First-principles data

monoclinic MnSe₃Zr in P2₁/m
functional: r2SCAN+rVV10
magnetic moment: 0.00 μB per atom

monoclinic Bi₂Se₄V in C2/m
functional: r2SCAN+rVV10
magnetic moment: 0.43 μB per atom

BaCa2La in R3m
functional: r2SCAN
magnetic moment: 0.17 μB per atom

orthorhombic Cu₂La₂O₅ in Ima2
functional: r2SCAN
magnetic moment: 0.00 μB per atom

cubic Cu₁₃MnS₁₆Sn₃ in P4̄3n
functional: r2SCAN
magnetic moment: 0.00 μB per atom

tetragonal CoNi₂Pt in I4̄m2
functional: r2SCAN
magnetic moment: 0.97 μB per atom

tetragonal Mg₄Sc₅Ti in P4/mmm
functional: r2SCAN
magnetic moment: 0.00 μB per atom

monoclinic Co₃Ni₅ in P2/m
functional: r2SCAN
magnetic moment: 1.15 μB per atom

monoclinic C₉H₁₅GdO₁₂ in Cc
functional: r2SCAN+rVV10
magnetic moment: 0.19 μB per atom

monoclinic Ce₂K₃S₆Ti in C2/m
functional: r2SCAN+rVV10
magnetic moment: 0.00 μB per atom

Co2TiSn in P63/mmc
functional: r2SCAN
magnetic moment: 0.50 μB per atom
experiment: Co2TiSn (Fm-3m): saturation moment per atom 0.48 μB

tetragonal CoNbTi₄ in P4/mmm
functional: r2SCAN
magnetic moment: 0.08 μB per atom

monoclinic CoFe₆ in C2/m
functional: r2SCAN
magnetic moment: 2.53 μB per atom

cubic GaMg₃Mn₂ in Fd3̄m
functional: r2SCAN
magnetic moment: 0.00 μB per atom

tetragonal FeRh₆Ru in P4/mmm
functional: r2SCAN
magnetic moment: 0.00 μB per atom

tetragonal CrNb₂W in P4/mmm
functional: r2SCAN
magnetic moment: 0.00 μB per atom